DFT results

When BaSrTi2O6 (BST50) (Pm) is calculated with PET-OMAD-S (machine-learned potential), the volume per atom is 12 A^3/atom. We ran PBE+D3(BJ) on Ba2AuInCl8 (P4mm) (at 1 GPa) and found that its volume per atom is 28 A^3/atom. When Ni4AgCuSn2 intermetallic (P4/mmm) is calculated with PET-OMat-S (machine-learned potential), the volume per atom is 14 A^3/atom. We ran GGA-PBE on the iron gallium aluminum boride Fe4GaAlB4 (Cmmm) (treated as non-magnetic) and found that its volume per atom is 9 A^3/atom. We ran PET-MAD-S 1.6 (machine-learned potential) on rock-salt SnP (Fm-3m) (+4.5% uniaxial strain along [001]) and found that its volume per atom is 22 A^3/atom. We ran MACE-MPA-0 (machine-learned potential) on InAl3PAs3 (Cm) and found that its volume per atom is 24 A^3/atom. We ran DFT-LDA on Al3BN4 (P-43m) (P = 4 GPa) and found that its volume per atom is 9 A^3/atom. We ran MACE-MPA-0 (machine-learned potential) on Br12Cs4GePb3 (Im-3m) and found that its volume per atom is 42 A^3/atom. When BCuSi (P63/mmc) is calculated with GGA-PBEsol, the volume per atom is 12 A^3/atom. We ran GFN1-xTB (tight binding) on As2Ga3P (Cm) (Imm2 ordering) and found that its volume per atom is 23 A^3/atom. When rock-salt mercury sulfide (Fm-3m) (P = 8 GPa) is calculated with PBEsol+D3(BJ)+SOC, the volume per atom is 18 A^3/atom. Experimentally, HgS (F-43m) at ambient pressure has a volume of 25.05 Å³/atom (diffraction). When SiSn (Pmma) (-0.75% biaxial strain in the (001) plane) is calculated with GFN1-xTB (tight binding), the volume per atom is 27 A^3/atom.